KAgCuF6 (potassium silver copper fluoride) (C2/c, no. 15) was studied in r²SCAN, where its largest atom-resolved magnetic moment equals 1.15 Bohr magnetons and its μ0M equals 0.00 T.
Within r²SCAN, MnCr2O6 (manganese chromium oxide) (Pnnm, no. 58) is found to have a largest atom-resolved magnetic moment of 2.36 Bohr magnetons, a μ0M of 0.14 T, an absolute value of the spin polarization at EF of 100 % and an energy of the lowest non-ferromagnetic order relative to the ferromagnetic state of -8 meV per magnetic atom.
Within r²SCAN, intermetallic CoCu3In2 (P63/mmc, no. 194) is found to have a largest atom-resolved magnetic moment of 1.80 Bohr magnetons, a μ0M of 0.00 T, an absolute value of the spin polarization at EF of 0.0 % and an energy of the lowest non-ferromagnetic order relative to the ferromagnetic state of -165 meV per magnetic atom.
Within r²SCAN, K4CuFeS4 (potassium copper iron sulfide) (I222, no. 23) is found to have a largest atom-resolved magnetic moment of 3.55 Bohr magnetons, a μ0M of 0.00 T and an energy of the lowest non-ferromagnetic order relative to the ferromagnetic state of -5 meV per magnetic atom.
Ga2Cr3O8 (R-3m) was studied in r²SCAN+U, where its largest atom-resolved magnetic moment equals 2.26 Bohr magnetons, its μ0M equals 0.69 T, its absolute value of the spin polarization at EF equals 100 % and its energy of the lowest non-ferromagnetic order relative to the ferromagnetic state equals 6 meV per magnetic atom.
intermetallic Ti2VMnOs4 (P4/mmm, no. 123) was studied in r²SCAN, where its largest atom-resolved magnetic moment equals 3.49 Bohr magnetons, its μ0M equals 0.40 T, its absolute value of the spin polarization at EF equals 60 % and its energy of the lowest non-ferromagnetic order relative to the ferromagnetic state equals 19 meV per magnetic atom.
KNaV2Cl6 (potassium sodium vanadium chloride) (P312, no. 149) was studied in r²SCAN+U (remark: the magnetic order is undecided), where its largest atom-resolved magnetic moment equals 2.55 Bohr magnetons, its μ0M equals 0.28 T and its energy of the lowest non-ferromagnetic order relative to the ferromagnetic state equals -0.1 meV per magnetic atom.
Within r²SCAN, intermetallic Ti2V7Fe (P4/mmm, no. 123) is found to have a largest atom-resolved magnetic moment of 1.52 Bohr magnetons, a μ0M of 0.00 T and an absolute value of the spin polarization at EF of 0.0 %.
Within HSE06, CsFeO2 (cesium iron oxide) (I-42d, no. 122) is found to have a largest atom-resolved magnetic moment of 3.71 Bohr magnetons, a μ0M of 0.00 T and an energy of the lowest non-ferromagnetic order relative to the ferromagnetic state of -334 meV per magnetic atom. In experiments on CsFeO2 (Pbca), the ordered moment is 3.9 μB (for Fe, neutron powder diffraction).
Within r²SCAN+U, NaFe11O16 (P2/m) (remark: the magnetic order is undecided) is found to have a largest atom-resolved magnetic moment of 3.96 Bohr magnetons, a μ0M of 0.50 T, an absolute value of the spin polarization at EF of 100 % and an energy of the lowest non-ferromagnetic order relative to the ferromagnetic state of -218 meV per magnetic atom.
Within r²SCAN, FeCo2NiAl2 (P-3m1) is found to have a largest atom-resolved magnetic moment of 3.08 Bohr magnetons, a μ0M of 1.00 T, an absolute value of the spin polarization at EF of 100 % and an energy of the lowest non-ferromagnetic order relative to the ferromagnetic state of 42 meV per magnetic atom.
Within PBE, LiCrS2 (lithium chromium sulfide) (P-3m1, no. 164) is found to have a largest atom-resolved magnetic moment of 2.54 Bohr magnetons, a μ0M of 0.00 T and an energy of the lowest non-ferromagnetic order relative to the ferromagnetic state of -42 meV per magnetic atom. As measured, LiCrS2 (P-3m1) has an ordered moment of 2.26 μB (for Cr, powder neutron diffraction).
Within r²SCAN, MgFeO3 (magnesium iron oxide) (R3, no. 146) is found to have a largest atom-resolved magnetic moment of 3.74 Bohr magnetons, a μ0M of 0.24 T and an energy of the lowest non-ferromagnetic order relative to the ferromagnetic state of -40 meV per magnetic atom.
CuMnF5 (copper manganese fluoride) (C2/c, no. 15) was studied in r²SCAN, where its largest atom-resolved magnetic moment equals 3.20 Bohr magnetons, its μ0M equals 0.38 T and its energy of the lowest non-ferromagnetic order relative to the ferromagnetic state equals -46 meV per magnetic atom.
La5Re2O11 (P1) was studied in r²SCAN, where its largest atom-resolved magnetic moment equals 0.22 Bohr magnetons, its μ0M equals 0.00 T and its energy of the lowest non-ferromagnetic order relative to the ferromagnetic state equals -2 meV per magnetic atom.
Within r²SCAN, intermetallic CeNi3Cd2 (R3m, no. 160) (remark: the magnetic order is undecided) is found to have a largest atom-resolved magnetic moment of 0.09 Bohr magnetons, a μ0M of 0.00 T, an absolute value of the spin polarization at EF of 11 % and an energy of the lowest non-ferromagnetic order relative to the ferromagnetic state of 0.1 meV per magnetic atom.
intermetallic Hf4Mn5Fe3 (Amm2, no. 38) was studied in r²SCAN, where its largest atom-resolved magnetic moment equals 2.93 Bohr magnetons, its μ0M equals 0.73 T and its absolute value of the spin polarization at EF equals 29 %.
TlCr5Te8 (thallium chromium telluride) (C2/m, no. 12) was studied in r²SCAN, where its largest atom-resolved magnetic moment equals 3.24 Bohr magnetons, its μ0M equals 0.46 T, its absolute value of the spin polarization at EF equals 99 % and its energy of the lowest non-ferromagnetic order relative to the ferromagnetic state equals 15 meV per magnetic atom.
EuIrAgH6 (europium iridium silver hydride) (F-43m, no. 216) was studied in r²SCAN, where its largest atom-resolved magnetic moment equals 6.70 Bohr magnetons, its μ0M equals 0.87 T and its energy of the lowest non-ferromagnetic order relative to the ferromagnetic state equals 2 meV per magnetic atom.
Within r²SCAN, CaFe2PdO5 (calcium iron palladium oxide) (P4/mbm, no. 127) is found to have a largest atom-resolved magnetic moment of 3.60 Bohr magnetons, a μ0M of 0.00 T and an energy of the lowest non-ferromagnetic order relative to the ferromagnetic state of -286 meV per magnetic atom.
FeThF6 (iron thorium fluoride) (P-1, no. 2) was studied in r²SCAN+U (remark: the magnetic order is undecided), where its largest atom-resolved magnetic moment equals 3.47 Bohr magnetons, its μ0M equals 0.36 T and its energy of the lowest non-ferromagnetic order relative to the ferromagnetic state equals 0.0 meV per magnetic atom.
Within r²SCAN+U, barium chromate(V) (C2, no. 5) is found to have a largest atom-resolved magnetic moment of 0.77 Bohr magnetons, a μ0M of 0.11 T and an energy of the lowest non-ferromagnetic order relative to the ferromagnetic state of 1 meV per magnetic atom.
intermetallic TaIr2 (Cmcm, no. 63) was studied in r²SCAN (remark: the magnetic order is undecided), where its largest atom-resolved magnetic moment equals 0.15 Bohr magnetons, its μ0M equals 0.05 T, its absolute value of the spin polarization at EF equals 31 % and its energy of the lowest non-ferromagnetic order relative to the ferromagnetic state equals 1.2 meV per magnetic atom.
Within r²SCAN+rVV10, MnHfTe3 (manganese hafnium telluride) (R-3, no. 148) is found to have a largest atom-resolved magnetic moment of 4.36 Bohr magnetons, a μ0M of 0.00 T and an energy of the lowest non-ferromagnetic order relative to the ferromagnetic state of -32 meV per magnetic atom.